Formula & Space group & System & Method & Remark & Highest optical phonon frequency at Γ [1/cm] & lab value \\
\hline
monoclinic wolframite-type CuWO$_4$ & P2/c, No. 13 & (010) plane strained biaxially by +3% & PET-OMat-S (machine-learned potential) & not the ground state; without LO-TO splitting & 858 & unstrained CuWO4 (P-1): highest zone-centre phonon 905.9 cm⁻¹ (single crystal, Raman scattering) \\